Calculated properties

GW (G₀W₀@r2SCAN) run on K2CaBr4 (No. 12) finished: calculated E_gap = 6.83 eV
GW (G₀W₀@r2SCAN) run on Sr2Sb2O2S3 (C2/m), -2.4% biaxial strain in the (001) plane finished: calculated E_gap = 1.93 eV [expt.: unstrained Sr2Sb2O2S3 (P21/c): band gap 2.44 eV (powder, diffuse reflectance)]
GGA-PBEsol run on Mg2CdZn2S5 (No. 119) finished: calculated E_gap = 2.04 eV
HSE run on LuTaSe4 (No. 13) finished: calculated E_gap = 1.15 eV
HSE run on BeZn3TeS3 (No. 8) finished: calculated E_gap = 3.01 eV
HSE run on Zr3C2As (No. 194), on the lattice of Ti3C2As finished: calculated E_gap = 0.00 eV
DD-RSH-CAM run on Cd5ZnS3Se3 (R3) finished: calculated E_gap = 2.16 eV
revTPSS run on Cd5S2Se2Te (No. 160) finished: calculated E_gap = 0.00 eV
HSE06+D3(BJ) run on indium monosulfide (InS) (No. 160) finished: calculated E_gap = 1.70 eV [expt.: InS (orthorhombic, Pnnm): band gap 1.9 eV]
HSE run on lithium platinate (Li2PtO3) (No. 12) finished: calculated E_gap = 3.72 eV [expt.: band gap 2.3 eV (UV-visible reflectance)]
r²SCAN run on HfCuZn (No. 71) finished: calculated E_gap = 0.00 eV
GLLB-SC run on SnTiF6 (No. 225), on the lattice of SnHfF6 finished: calculated E_gap = 5.15 eV
AM05 run on Rb2HfBr6 (No. 225), on the lattice of Rb2HfCl6 finished: calculated E_gap = 3.01 eV
SCAN run on KRb3Sr4Bi4 (I4mm) finished: calculated E_gap = 0.95 eV
AM05 run on LaZrPd2Sb2 (No. 164) finished: calculated E_gap = 0.00 eV
revM06 run on Pb4Se3Te (Cmmm) finished: calculated E_gap = 2.12 eV
r2SCAN-L run on CsKPdBr4 (No. 119) finished: calculated E_gap = 1.42 eV
ωB97X run on HfZr3O8 (C222), on the lattice of HfTi3O8 finished: calculated E_gap = 11.08 eV
HSE run on Mg2LaPd2 (I4/mmm) finished: calculated E_gap = 0.00 eV
HSE run on Ba2SrAg (P4mm) finished: calculated E_gap = 0.00 eV
DFT-LDA run on La4Se3SCl4 (No. 6), +2.4% biaxial strain in the (001) plane, other dimensions held finished: calculated E_gap = 1.31 eV
HSE run on BeB2C2 (No. 58) finished: calculated E_gap = 2.22 eV
HSE run on Cu2GaAlTe4 (No. 121), on the lattice of Cu2InAlTe4 finished: calculated E_gap = 0.92 eV [expt.: Cu2GaAlTe4 (alloy, I-42d): band gap 1.42 eV (nanostructure)]
HSE run on NbCo4Al5 (No. 123) finished: calculated E_gap = 0.00 eV
DFT-LDA run on Pb3SnS4 (No. 166) (remark: doubtful: the gap is so narrow that the bands may be crossed or inverted) finished: calculated E_gap = 0.05 eV
optB88-vdW run on ZrTi3N2S2 (No. 156) finished: calculated E_gap = 0.00 eV
BLYP run on bcc vanadium, +0.75% uniaxial strain along [111] finished: calculated E_gap = 0.00 eV [expt.: unstrained V (Im-3m): band gap 0 eV (a metal, no gap)]
QSGW run on MgO (Fm-3m), +0.8% uniaxial strain along [110] finished: calculated E_gap = 8.90 eV [expt.: unstrained MgO (Fm-3m): band gap 7.7 eV (approximate)]
HSEsol run on MnRh (Pm-3m), +1.6% biaxial strain in the (110) plane finished: calculated E_gap = 0.00 eV
HSE run on AcZn2PN4 (No. 121) finished: calculated E_gap = 2.69 eV
r2SCAN0 run on Cd4HgSe2Te3 (Imm2) finished: calculated E_gap = 1.81 eV
HSE run on Mo3N (No. 182), on the lattice of Ti3N finished: calculated E_gap = 0.00 eV